Simulation summary

With PBE0, we obtain for InSb2Se4Br [C2/m, monoclinic] (geometry from r2SCAN plus rVV10 nonlocal correlation) a calculated minimum direct band gap of 2.25 eV. As measured, InSb2Se4Br (C2/m) has a band gap of 1.35 eV (UV-vis diffuse reflectance).
With HSE06, we obtain for Li2MoO3(TeO3) [P21/c, monoclinic] (with r2SCAN cell and atomic positions) a calculated minimum direct band gap of 4.35 eV.
Calculations on marcasite-type OsP2 (with r2SCAN cell and atomic positions) with evGW0 yield a calculated minimum direct band gap of 1.53 eV.
Calculations on BaTiSi3O9 [P-6c2, hexagonal] with B3LYP yield a calculated minimum direct band gap of 5.18 eV.
With G₀W₀@PBE, we obtain for CsGeB3O7 [Pna21, orthorhombic] (with r2SCAN cell and atomic positions) a calculated minimum direct band gap of 8.00 eV. Experimentally, it has a band gap of 5.76 eV.
Calculations on rhombohedral BiI3 (geometry from r2SCAN plus rVV10 nonlocal correlation) with HSE06 with spin-orbit coupling yield a calculated minimum direct band gap of 1.88 eV. Experimentally, it has a smallest direct gap of 1.96 eV (single crystal, spectroscopic ellipsometry).
With PBE, we obtain for orthorhombic perovskite ScAlO3 a calculated minimum direct band gap of 4.77 eV.
Calculations on Tl4CdI6 [P4/mnc, tetragonal] (geometry from r2SCAN plus rVV10 nonlocal correlation) with HSE06 yield a calculated minimum direct band gap of 2.61 eV. Experiment gives Tl4CdI6 (P4/mnc) a band gap of 2.8 eV.
With optB86b-vdW, we obtain for alpha-Mg2SiO4 a calculated minimum direct band gap of 4.82 eV. Experimentally, it has a band gap of 8.8 eV (forsterite, olivine, approximate).
Calculations on Sr2SnS3F2 [Pnma, orthorhombic] with r2SCAN0 yield a calculated minimum direct band gap of 4.30 eV.
With vdW-DF3-opt2, we obtain for NiWO4 [P2/c, monoclinic] a calculated minimum direct band gap of 1.11 eV. In the lab, NiWO4 (P2/c) shows a smallest direct gap of 3.0 eV (nanostructure, UV-Vis-NIR absorbance).
Calculations on Sr2(VO)3(SeO3)5 [Pnma, orthorhombic] with HSEsol yield a calculated minimum direct band gap of 3.91 eV.
Calculations on AgPd(IO3)3 [P-1, triclinic] (with r2SCAN cell and atomic positions) with r2SCAN0 yield a calculated minimum direct band gap of 4.40 eV.
With LC-ωPBE, we obtain for RbCuZrSe3 [Cmcm, orthorhombic] (geometry from r2SCAN plus rVV10 nonlocal correlation) a calculated minimum direct band gap of 5.35 eV. Measurements on RbCuZrSe3 (Cmcm) find a band gap of 0.95 eV (diffuse reflectance).
Calculations on LiBH4 [Pnma] with r2SCAN0 yield a calculated minimum direct band gap of 9.44 eV.
Calculations on Pb2VO2(SeO3)2Cl [P21, monoclinic] with HSE06, corrected for spin-orbit coupling yield a calculated minimum direct band gap of 2.88 eV.